Computed values

chalcopyrite AgAlS₂ (I4̄2d), platinum replacing aluminum (Pt_Al), 1 out of 10; r²SCAN; calculated maximum gap around the Fermi energy: 1.262 eV; calculated gap between the highest occupied and lowest unoccupied levels: 0.394 eV [lab value: undoped AgAlS2 (I-42d): band gap 3.19 eV (single crystal, 300 K, thermoreflectance)]
cubic MnRuNiAl (F4̄3m), neutral nickel on the manganese site (Ni_Mn), 32-atom host supercell, chemical potentials taken from the elemental phases; PBEsol; energy of formation: 0.4 eV
Sc5RuAu4 (P4/mmm), (101) surface, 12.9 Å film; r²SCAN (remark: doubtful); electronic density of states near the Fermi level (within about 0.2 eV): 0.724 states/eV per atom
monoclinic Rb₂CaZn₂Se₃S (Cm); HSE06; mean shortest distance from Se to any other atom: 2.449 Å; mean shortest distance from S to any other atom: 2.445 Å
orthorhombic IrB (100) surface (Cmcm), slab thickness = 4.0 Å; PBEsol; electronic density of states near the Fermi level (within about 0.2 eV): 0.597 states/eV per atom
PbSn4Se5 (C2/m), neutral Pb-on-Se antisite (next to 2 Pb and 4 Sn), 30-atom cell, from the pure elements; r2SCAN+SOC (remark: doubtful: it includes the strain energy of another functional's geometry); energy of formation: 2.0 eV
MgScCu2Ga2 (P-3m1), (11-20) surface, 6.4 Å film; HISS+SOC; E_vac − EF: 4.4 eV
VNi (P4/mmm), (110) surface, 8.8 Å film; PBEsol; electronic density of states near the Fermi level (within about 0.2 eV): 1.276 states/eV per atom
Na2UO4 (Pbam), (100) surface, 5.7 Å film; PBEsol+U+D3(BJ); calculated energy band gap: 3.0 eV
rhombohedral NiB₂VO₆ (R3̄), chromium replacing nickel (Cr_Ni), 1 out of 4; r²SCAN (remark: not the ground state); net spin magnetization integrated over the cell: 14 μB; max. atomic spin moment ms: 2.620 μB
Zr3TiRh4 (P4/mmm); r²SCAN (remark: doubtful: the k-mesh, or the interpolation on it, may be too coarse); cell parameter a: 3.155 Å; c: 13.57 Å
Fe2CoAl (F-43m), Si substituting for Al, 1 in 8; r²SCAN (remark: doubtful); ΔE_sub: -0.4 eV
stannite Cu₂HgSnTe₄, cadmium replacing copper (Cd_Cu), 1 out of 8; mBEEF (remark: doubtful: it includes the strain energy of another functional's geometry); ΔE_sub: -0.2 eV
tetragonal Ti₂SiAs₃ (P4̄m2), neutral oxygen at an interstitial site (Oᵢ), 24-atom host supercell, chemical potentials taken from the elemental phases; PBEsol; energy of formation: -1.6 eV
monoclinic SrCu₃ (C2/m), neutral copper-site vacancy (V_Cu) (site 4 of 4), 36-atom supercell; PBEsol; electronic density of states near the Fermi level (within about 0.4 eV): 0.455 states/eV per atom
hexagonal KHBr₂ (112̄0) surface (P6₃/mmc), slab thickness = 7.7 Å; r²SCAN; specific surface energy: 0.1 J/m^2
hexagonal Cu₃Sn (P6₃/mmc), germanium replacing tin (Ge_Sn), 1 out of 6; LDA (VWN); electronic density of states near the Fermi level (within about 0.4 eV): 0.281 states/eV per atom
cubic SrTiF₆ (Fm3̄m); PBEsol0; calculated maximum gap around the Fermi energy: 7.752 eV; calculated gap between the highest occupied and lowest unoccupied levels: 7.752 eV
ZrNiGa (P-62m), Y substituting for Zr, 1 in 9; r2SCAN+SOC (remark: doubtful: it includes the strain energy of another functional's geometry); ΔE_sub: 0.2 eV
monoclinic InGa₂AsSb₂ (Cm); PET-OMat-S (machine-learned potential); atomic volume: 30 Å³/atom
HfNb₂Si₂, thin film exposing the (100) face, slab thickness of about 10 Å, indexed in the ordered cell, Nb atoms nearest the surface replaced with Ti; HSE06 (remark: doubtful); E_vac − EF: 3.9 eV
trigonal Pb₃Se₂Te (101̄0) surface (P3̄m1), slab thickness = 11.4 Å; PET-OMat-S (machine-learned potential); specific surface energy: 0.3 J/m^2
monoclinic CdZn₅S₅Se (Cm); B3LYP; calculated maximum gap around the Fermi energy: 2.788 eV; calculated gap between the highest occupied and lowest unoccupied levels: 2.788 eV
orthorhombic CdZn₃S₃Se (Amm2), neutral zinc on the cadmium site (Zn_Cd), 32-atom supercell; RS-DDH; calculated maximum gap around the Fermi energy: 2.446 eV; calculated gap between the highest occupied and lowest unoccupied levels: 2.446 eV